crystal  space group  case  theory  mean atomic volume [Å³ per atom]  observed
trigonal BiSbTe3  P3m1, trigonal  at a pressure of 2 GPa  rev-vdW-DF2  32  -
PdTe2  P-3m1  -2% biaxial strain in the (0001) plane  DFT (PBEsol)  24  unstrained PdTe2 (P-3m1): volume = 23.90 Å³/atom (113 K, diffraction)
tetragonal ordered K0.5Cs0.5Cl0.5I0.5  P4/mmm, tetragonal  -  LDA+U  42  -
La2O3  Pbcn  -  DFT (PBE)  17  La2O3 (Ia-3): volume = 18.62 Å³/atom (diffraction)
rhombohedral ordered RuGe0.25Si0.75  R3, rhombohedral  +2.4% (11-20) biaxial strain  DFT (PBEsol)  14  -
hexagonal V3Fe3Sn2  P-6m2, hexagonal  -  DFT (PBE)  15  -
trigonal ZnGeN2  P3m1, trigonal  -  vdW-DF-cx  12  ZnGeN2 (Pna21): volume = 11.40 Å³/atom (diffraction)
rocksalt AgI  -  -  CHGNet 0.3.0 (machine-learned potential)  29  AgI (P6mm): volume = 34.45 Å³/atom (diffraction)